Computed values

formula & symmetry & system & theory & remark & result & experiment \\
\hline
Cd₃NCl₂I & Pm, no. 6 & - & vdW-DF3-opt2 & - & ΔHf -0.5 eV per atom & - \\
WRuIr₂ & Ama2, no. 40 & - & SevenNet-l3i5 (machine-learned potential) & - & frequency of the lowest Γ-point optical mode (negative values denote imaginary frequencies) 65.96 1/cm & - \\
Ni₄Au & C2/m, no. 12 & - & HSE06 hybrid DFT & doubtful: the run may have ended in a false, metastable or unconverged electronic or spin state; without LO-TO splitting & ω_max(Γ) 313 1/cm & - \\
WRuNi2 & P4/mmm & - & HSE06 hybrid DFT & - & density of states N(E) averaged over approximately EF ± 0.2 eV 0.543 states/eV per atom; average vF 3.528 10⁵ m/s & - \\
PtTe2 & P-3m1 & - & optB88-vdW & without LO-TO splitting & ω_max(Γ) 159 1/cm & - \\
Cs2KTlF4 & Cm & - & r2SCAN-L & - & CBM effective mass 0.83 m_e & - \\
La₂NiZn & Amm2, no. 38 & (001) plane strained biaxially by +3% & r2SCAN meta-GGA & - & frequency of the lowest Γ-point optical mode (negative values denote imaginary frequencies) 34.09 1/cm & - \\
ZrTiAu8 & P4/m & - & DFT-LDA & doubtful: it includes the strain energy of another functional's geometry & ΔHf -0.4 eV per atom & - \\
RbCd₄P₂As & R3̄m, no. 166 & (0001) plane strained biaxially by +1.5% & DFT (PBEsol) & - & average volume per atom 26 Å³ per atom & - \\
Cr₂SiMoC₄ & P3m1, no. 156 & - & DFT-LDA & - & density of states N(E) averaged over approximately EF ± 0.2 eV 0.617 states/eV per atom; spin polarisation near the Fermi level 22.74 %; maximum spin magnetic moment on a single atom 2.008 μB & - \\
cubic ReO3 & Pm-3m & at 3 GPa & DFT-LDA & - & density of states N(E) averaged over approximately EF ± 0.2 eV 0.210 states/eV per atom; average vF 9.014 10⁵ m/s; Drude ħω_p (rms average over x, y and z) 5.869 eV; orientation-averaged ρλ product 12.85 10⁻¹⁶ Ω m² & ReO3 (Pm-3m) at ambient pressure: plasma energy 5.5 eV \\
YTiB₄ & Pmmm, no. 47 & 1/1 superlattice & PBEsol+DMFT & - & largest screened d-shell local moment in the paramagnetic phase 0.084 μB; largest instantaneous d-shell magnetic moment 1.532 μB; quasiparticle mass renormalisation 1.065 & - \\